According to DFT-r2SCAN, orthorhombic MoN2W in Pmm2 (+4.5% shear strain between [001] and [100]) has a calculated band-gap energy of 0.00 eV. According to B3PW91, rock-salt silver monochloride in Fm-3m has a calculated band-gap energy of 2.24 eV. In the lab, it shows a band gap of 3.2 eV (indirect). At the LAK level, trigonal Ge5SiSn2 in P3m1 (+2.25% uniaxial strain along [0001]) shows a calculated band-gap energy of 0.00 eV. According to DFT-PBE, orthorhombic CdSeTeZn in Pmm2 has a calculated band-gap energy of 0.46 eV. At the HSE06@PBE level, orthorhombic O6SnSr2Zr in Pmm2 (on the lattice of Ca2ZrSnO6) shows a calculated band-gap energy of 4.54 eV. At the PBEsol0 level, diamond (carbon) shows a calculated band-gap energy of 5.99 eV. Experiment gives it a band gap of 5.45 eV (diamond). At the DFT (LDA) level, tetragonal GeMg2S4Zn in P4mm shows a calculated band-gap energy of 0.00 eV. At the DFT-HSE06 level, a 2D form of HfSe4Zr shows a calculated band-gap energy of 1.05 eV. At the DFT-PBE level, a 2D form of S4SnTi (remark: doubtful: the gap is so narrow that the bands may be crossed or inverted) shows a calculated band-gap energy of 0.07 eV. According to DFT-HSE06, monoclinic GaN4Sc3 in Pm (on the lattice of In3GaN4) has a calculated band-gap energy of 3.51 eV. At the DFT-PBE level, tetragonal AlCuTi2 in P4/mmm (+0.5% biaxial strain in the (001) plane) shows a calculated band-gap energy of 0.00 eV. According to SCAN, L12 Pd3Sc has a calculated band-gap energy of 0.00 eV. According to DFT-PBEsol, hexagonal As2EuIn2 in P63/mmc (+1% uniaxial strain along [1-100]) has a calculated band-gap energy of 0.00 eV. Experiment gives As2EuIn2 (P63/mmc) a band gap of 0.1 eV (doped, infrared interband onset). At the DFT-r2SCAN level, orthorhombic CuInSb2Zn in Pmmm (at 1.5 GPa) shows a calculated band-gap energy of 0.00 eV. At the vdW-DF-cx level, orthorhombic hafnium zirconate in Cmmm shows a calculated band-gap energy of 3.70 eV. At the PBE0@PBE level, orthorhombic AlAuSe2 in Pmn21 (+1.2% uniaxial strain along [100]) (remark: doubtful: the k-points may have missed a band edge, or a crossing of bands) shows a calculated band-gap energy of 1.71 eV. According to PBEsol0, hexagonal CuLiNa2Se2 in P-6m2 (+0.5% biaxial strain in the (0001) plane) has a calculated band-gap energy of 2.15 eV. According to DFT-PBEsol, CdIn2Se4 in P-42m (-2.4% uniaxial strain along [100]) has a calculated band-gap energy of 0.87 eV. Measurements on unstrained CdIn2Se4 (P-42m) find a band gap of 1.55 eV (photocurrent spectral response in a photoelectrochemical cell). At the r2SCAN+D3(BJ) level, hexagonal MoS4Ti in P-6m2 shows a calculated band-gap energy of 0.00 eV. According to DFT (LDA), a sheet of HfSe2 (+2.4% uniaxial strain in its plane, at right angles to a shortest lattice vector) (remark: doubtful) has a calculated band-gap energy of 0.35 eV. According to DFT-PBEsol, hexagonal Lu2Sc2Si3 in P-6m2 (at 6 GPa) has a calculated band-gap energy of 0.00 eV. According to DFT-PBEsol, orthorhombic CaCl2 in Pnnm has a calculated band-gap energy of 5.38 eV. Measurements on it find a band gap of 10.5 eV (single crystal, XPS and quantum yield). According to DFT-PBEsol, rhombohedral MnMo in R-3m (remark: not the ground state) has a calculated band-gap energy of 0.00 eV. According to DFT-PBEsol, monoclinic LiO6TiV2 in Cm (-1.6% biaxial strain in the (100) plane) has a calculated band-gap energy of 0.00 eV.